rSCAN predicts that AuSn<sub>2</sub> in R-3m, rhombohedral (+1.5% shear strain between [11-20] and [0001]) has a theoretical band gap of 0.0 eV. When unstrained AuSn2 (Pbca) is measured, the band gap is 0 eV (a metal, no gap).
B1WC predicts that InS in Pnnm, orthorhombic (+1% biaxial strain in the (001) plane, other dimensions held) has a theoretical band gap of 2.2 eV. As measured, unstrained InS (orthorhombic, Pnnm) has a band gap of 2.11 eV (single crystal, 10 K, optical absorption).
r2SCAN+rVV10 gives CdIn<sub>2</sub>SiP<sub>4</sub> in I-42m, tetragonal a theoretical band gap of 1.7 eV.
HSE06 hybrid DFT gives CoSi in Pnma, orthorhombic (+2.4% biaxial strain in the (001) plane) a theoretical band gap of 0.0 eV.
HSE06 hybrid DFT predicts that HfZr<sub>2</sub>Ru<sub>3</sub> in P4/mmm, tetragonal (-4.5% uniaxial strain along [001], other dimensions held) has a theoretical band gap of 0.0 eV.
r2SCAN-L predicts that BaMgPd<sub>2</sub>Zn<sub>2</sub> in P-3m1, trigonal has a theoretical band gap of 0.0 eV.
DFT-LDA predicts that CoB in P6<sub>3</sub>/mmc, hexagonal has a theoretical band gap of 0.0 eV. As measured, CoB (Pnma) has a band gap of 0 eV (a metal, no gap).
HSE06 hybrid DFT predicts that CrAlS<sub>3</sub> in Cmc2<sub>1</sub>, orthorhombic has a theoretical band gap of 2.1 eV.
HSE06 hybrid DFT predicts that CoMn in Pm-3m, cubic has a theoretical band gap of 0.0 eV.
HSE06 hybrid DFT gives Ba<sub>2</sub>H<sub>3</sub>I in P-3m1, trigonal a theoretical band gap of 3.2 eV.
DFT (PBEsol) gives Cd3Be2Se2Te3 in R3m a theoretical band gap of 0.5 eV.
DD-r2SCANH+SOC predicts that K<sub>2</sub>HfBrI<sub>5</sub> in I4mm, tetragonal has a theoretical band gap of 3.7 eV.
HSE06 hybrid DFT gives W5Mo3 in Im-3m (on the lattice of Ta5Mo3) a theoretical band gap of 0.0 eV.
HSEsol+SOC gives TaRuN<sub>2</sub> in P321, trigonal a theoretical band gap of 0.0 eV.
DFT-LDA gives RuAl in P4/mmm, tetragonal a theoretical band gap of 0.0 eV. In the lab, RuAl (Pm-3m) shows a band gap of 0 eV (metallic, no gap).
DFT-LDA predicts that Sr<sub>4</sub>SeSBr<sub>4</sub> in C2/m, monoclinic has a theoretical band gap of 3.1 eV.